DFT results

| Compound | Symmetry | System | Functional | Remark | Result | experiment |
|---|---|---|---|---|---|---|
| orthorhombic MgPb2SSe2 | Imm2 | lead-site indium (In_Pb) (site 2 of 2), 25% In | HSE06 | - | theoretical width of the largest electronic gap close to EF 0.517 eV; theoretical energy separation between the highest filled and lowest empty states 0.000 eV | - |
| orthorhombic MgCuAs | Pnma | neutral magnesium vacancy (V_Mg) (8-fold site), 48-atom cell | HSE06 | - | theoretical width of the largest electronic gap close to EF 0.305 eV; theoretical energy separation between the highest filled and lowest empty states 0.000 eV | - |
| wurtzite cadmium(II) selenide | P6_3mc | cadmium-site beryllium (Be_Cd), 12.5% Be | HSE06 | - | theoretical width of the largest electronic gap close to EF 1.775 eV; theoretical energy separation between the highest filled and lowest empty states 1.775 eV | CdSe (P63mc): band gap 1.75 eV (n-type) |
| monoclinic Ga2Al3N5 | C2/m | - | GAM | - | theoretical width of the largest electronic gap close to EF 2.800 eV; theoretical energy separation between the highest filled and lowest empty states 2.800 eV | Ga2Al3N5 (alloy, P63mc): band gap 5.0 eV (film, 10 K, band-edge photoluminescence peak) |
| orthorhombic NaCuZrS3 | Cmcm | copper-site silver (Ag_Cu), 1 in 6 | HSE06 | - | theoretical width of the largest electronic gap close to EF 1.508 eV; theoretical energy separation between the highest filled and lowest empty states 1.508 eV | undoped NaCuZrS3 (Cmcm): band gap 1.4 eV (powder, diffuse reflectance) |
| orthorhombic YCuO3 | Pbcm | copper-site silver (Ag_Cu), 1 in 8 | r2SCAN | - | theoretical width of the largest electronic gap close to EF 1.357 eV; theoretical energy separation between the highest filled and lowest empty states 1.357 eV | - |
| In2GaTeSe2 | - | neutral gallium vacancy (V_Ga) (next to 1 In, 2 Se and 1 Te) in a sheet, 36-atom cell | PBEsol | - | theoretical width of the largest electronic gap close to EF 1.338 eV; theoretical energy separation between the highest filled and lowest empty states 0.000 eV | - |
| ScZnCrO4 | Imma | neutral Zn-on-Cr antisite, 28-atom cell | HSE06 | doubtful | theoretical width of the largest electronic gap close to EF 1.357 eV | - |
| hexagonal zinc telluride | P6_3mc | - | HSE06 | - | theoretical width of the largest electronic gap close to EF 2.244 eV; theoretical energy separation between the highest filled and lowest empty states 2.244 eV | ZnTe (P63mc): band gap 2.3 eV (nanostructure, micro-photoluminescence of single nanowires at room temperature) |
| monoclinic ZrTiGe2O8 | P2 | - | TM | - | theoretical width of the largest electronic gap close to EF 2.813 eV; theoretical energy separation between the highest filled and lowest empty states 2.813 eV | - |
| monoclinic Rb2Ag2GeS4 | C2/c | sulfur-site selenium (Se_S) (site 2 of 2), 1 in 16 | HSE06 | - | theoretical width of the largest electronic gap close to EF 2.997 eV; theoretical energy separation between the highest filled and lowest empty states 2.997 eV | - |
| cubic Cs2ScAgF6 | Fm-3m | neutral silver vacancy (V_Ag), 40-atom cell | HSE06 | - | theoretical width of the largest electronic gap close to EF 5.602 eV; theoretical energy separation between the highest filled and lowest empty states 0.000 eV; net magnetic moment of the simulation cell (spin only) 1 Bohr magnetons; highest spin magnetic moment among all atomic sites 0.248 Bohr magnetons | - |